PBEsol predicts that HfN (space group P6₃/mmc, no. 194) (+1.2% [0001] uniaxial strain) has a unit-cell parameter a of 3.113 Å, a c lattice constant of 5.444 Å, a ρ of 14.00 g/cm3, an average distance from each atom to its closest neighbor of 2.254 Å, a shortest center-to-vertex distance in the Hf coordination polyhedron of 2.254 Å and a longest Hf bond length in the first coordination shell of 2.254 Å. In experiments on unstrained HfN (Fm-3m), the density is 14 g/cm³.
PBEsol gives VMnB₂ (space group Amm2, no. 38) a unit-cell parameter a of 2.922 Å, a length of lattice vector b of 2.986 Å, a c lattice constant of 7.729 Å, a ρ of 6.279 g/cm3 and an average distance from each atom to its closest neighbor of 1.975 Å.
PBE gives VFeNiB (space group I-4, no. 82) a unit-cell parameter a of 8.638 Å and a c lattice constant of 4.278 Å.
PBE gives Si₂CGe (space group P-4m2, no. 115) a unit-cell parameter a of 3.468 Å, a c lattice constant of 5.135 Å, a ρ of 3.786 g/cm3 and an average distance from each atom to its closest neighbor of 2.086 Å.
PBE gives Ni₂H (space group R-3m, no. 166) (FM ordering) a unit-cell parameter a of 2.562 Å, a c lattice constant of 12.56 Å, a ρ of 8.260 g/cm3 and an average distance from each atom to its closest neighbor of 1.831 Å.
PBE gives Nb₂WMo (space group Pmm2, no. 25) (pressurized to 8 GPa) a unit-cell parameter a of 3.192 Å, a length of lattice vector b of 4.517 Å, a c lattice constant of 9.064 Å, a ρ of 11.83 g/cm3, an average distance from each atom to its closest neighbor of 2.746 Å and a shortest center-to-vertex distance in the W coordination polyhedron of 2.755 Å.
r2SCAN gives Hf₂Ni₃Si₄ (space group Cmce, no. 64) ((001) in-plane biaxial strain of +3%) a unit-cell parameter a of 5.301 Å, a length of lattice vector b of 13.98 Å, a c lattice constant of 6.689 Å, a ρ of 8.650 g/cm3, an average distance from each atom to its closest neighbor of 2.417 Å and a shortest center-to-vertex distance in the Ni coordination polyhedron of 2.305 Å.
PBE gives YCrCo₈Si₄ (space group I4/mcm, no. 140) a unit-cell parameter a of 7.721 Å and a c lattice constant of 11.55 Å.
PBEsol predicts that Pd₃Ru₂PtSi₃ (space group Amm2, no. 38) has a unit-cell parameter a of 3.687 Å, a length of lattice vector b of 10.72 Å, a c lattice constant of 6.339 Å, a ρ of 10.62 g/cm3, an average distance from each atom to its closest neighbor of 2.406 Å and a shortest center-to-vertex distance in the Pt coordination polyhedron of 2.360 Å.
PBEsol predicts that Ta₂MoHg (space group Fm-3m, no. 225) has a unit-cell parameter a of 6.543 Å, a ρ of 15.62 g/cm3 and an average distance from each atom to its closest neighbor of 2.833 Å.
PBEsol predicts that Li2SrNb2O7 (space group I4/mmm) has a unit-cell parameter a of 3.947 Å, a c lattice constant of 17.99 Å, a ρ of 4.731 g/cm3 and an average distance from each atom to its closest neighbor of 2.026 Å. Experimentally, Li2SrNb2O7 (I4/mmm) has a = 3.958, c = 18.011 Å (diffraction).
PBE predicts that CuAu-ordered GaAlAs₂ (space group P-4m2, no. 115) has a unit-cell parameter a of 4.062 Å, a c lattice constant of 5.732 Å, a ρ of 4.328 g/cm3 and an average distance from each atom to its closest neighbor of 2.483 Å.
PBE+D3(BJ) gives Sb2SeTe2 (space group C2/m) a unit-cell parameter a of 15.11 Å, a length of lattice vector b of 4.155 Å, a c lattice constant of 9.331 Å, a ρ of 6.574 g/cm3, an average distance from each atom to its closest neighbor of 2.810 Å and a β angle of the conventional unit cell of 94.77 degrees.
PBEsol gives Ti₃GeO₈ (space group Pm, no. 6) (-2% [010] uniaxial strain) a unit-cell parameter a of 5.738 Å, a length of lattice vector b of 3.652 Å, a c lattice constant of 9.017 Å, a ρ of 3.026 g/cm3, an average distance from each atom to its closest neighbor of 1.814 Å and a shortest center-to-vertex distance in the Ge coordination polyhedron of 1.751 Å.
PBEsol predicts that rutile MgF2 (space group P42/mnm) has a unit-cell parameter a of 4.625 Å, a c lattice constant of 3.055 Å, a ρ of 3.166 g/cm3, an average distance from each atom to its closest neighbor of 1.984 Å, a shortest center-to-vertex distance in the F coordination polyhedron of 1.984 Å and a longest F bond length in the first coordination shell of 1.997 Å. Experimentally, it has a = 4.621, c = 3.05 Å (sellaite, rutile type, 291 K, X-ray diffraction) and a density of 3.13 g/cm³ (tetragonal).
PBE predicts that HfSi₂O₆ (space group C222, no. 21) (-1% [010] uniaxial strain) has a unit-cell parameter a of 5.220 Å, a length of lattice vector b of 9.802 Å, a c lattice constant of 6.053 Å, a ρ of 3.546 g/cm3, an average distance from each atom to its closest neighbor of 1.663 Å and a shortest center-to-vertex distance in the Hf coordination polyhedron of 1.945 Å.
PBE predicts that m-HfO₂ (+2.4% [010] uniaxial strain) has a unit-cell parameter a of 5.113 Å, a length of lattice vector b of 5.337 Å, a c lattice constant of 5.299 Å, a ρ of 9.800 g/cm3, an average distance from each atom to its closest neighbor of 2.103 Å and a shortest center-to-vertex distance in the Hf coordination polyhedron of 2.070 Å. Experimentally, HfO2 (P21/c) has a = 5.116, b = 5.172, c = 5.295 Å (on the paper's own axes). Experimentally, unstrained HfO2 (monoclinic, P21/c) has a density of 10.3 g/cm³ (powder).
PBE predicts that LaMn₂Ge₂ (space group I4/mmm, no. 139) ((001) in-plane biaxial strain of -3%) has a unit-cell parameter a of 3.934 Å, a c lattice constant of 11.55 Å, a ρ of 7.322 g/cm3, an average distance from each atom to its closest neighbor of 2.571 Å, a shortest center-to-vertex distance in the La coordination polyhedron of 3.144 Å and a longest La bond length in the first coordination shell of 3.494 Å. As measured, unstrained LaMn2Ge2 (I4/mmm) has a = 4.204, c = 10.996 Å.
PBE+D3(BJ) gives SnSSe (space group Cm, no. 8) a unit-cell parameter a of 13.00 Å, a length of lattice vector b of 7.506 Å, a c lattice constant of 5.921 Å, a ρ of 5.282 g/cm3, an average distance from each atom to its closest neighbor of 2.638 Å and a β angle of the conventional unit cell of 90.29 degrees.
PBE gives ScHf₂Nb (space group Pmm2, no. 25) ((001) in-plane biaxial strain of -1.5%) a unit-cell parameter a of 3.071 Å, a length of lattice vector b of 4.914 Å, a c lattice constant of 5.627 Å, a ρ of 9.677 g/cm3, an average distance from each atom to its closest neighbor of 3.006 Å and a shortest center-to-vertex distance in the Hf coordination polyhedron of 2.968 Å.
PBEsol gives rocksalt ScN (space group Fm-3m, no. 225) a unit-cell parameter a of 4.465 Å, a ρ of 4.400 g/cm3, an average distance from each atom to its closest neighbor of 2.232 Å, a shortest center-to-vertex distance in the N coordination polyhedron of 2.232 Å and a longest N bond length in the first coordination shell of 2.232 Å. In the lab, ScN (Fm-3m) shows a = 4.5 Å (rock salt) and a density of 4.21 g/cm³ (cubic, theoretical density).
PBE+D3(BJ) gives SnNCl (space group P3m1) a unit-cell parameter a of 3.410 Å, a c lattice constant of 5.520 Å, a ρ of 5.023 g/cm3, an average distance from each atom to its closest neighbor of 2.310 Å, a shortest center-to-vertex distance in the Cl coordination polyhedron of 2.765 Å and a longest Cl bond length in the first coordination shell of 2.765 Å.
PBE predicts that Ti₄CoSi (space group P4/mcc, no. 124) has a unit-cell parameter a of 6.043 Å and a c lattice constant of 5.021 Å.
r2SCAN predicts that GaAlAsBi (space group I2₁2₁2₁, no. 24) ((001) in-plane biaxial strain of +2%) has a unit-cell parameter a of 6.137 Å, a length of lattice vector b of 6.143 Å, a c lattice constant of 11.70 Å, a ρ of 5.729 g/cm3, an average distance from each atom to its closest neighbor of 2.559 Å and a shortest center-to-vertex distance in the Al coordination polyhedron of 2.492 Å.